Computed values

- MgTi2Rh (P4/nmm): r2SCAN meta-GGA volume 17.2 Å³ per atom
- H6Li8Pd5 (I4/mmm, No. 139): r2SCAN meta-GGA volume 10.3 Å³ per atom
- C54 TiSi2 (Fddd): r2SCAN meta-GGA volume 14.0 Å³ per atom; vs measured: volume 14.14 Å³/atom (diffraction)
- InIr2Th2 (P4/mbm, No. 127): r2SCAN meta-GGA volume 23.1 Å³ per atom
- tetragonal BaCN2: r2SCAN meta-GGA volume 16.3 Å³ per atom
- Ba3Er2O5Te (P4/mmm): r2SCAN meta-GGA volume 20.7 Å³ per atom
- Al2Si2U (P-3m1, No. 164): r2SCAN meta-GGA volume 20.1 Å³ per atom
- Ti5(CN2)N5 (Pmmm): r2SCAN meta-GGA volume 12.0 Å³ per atom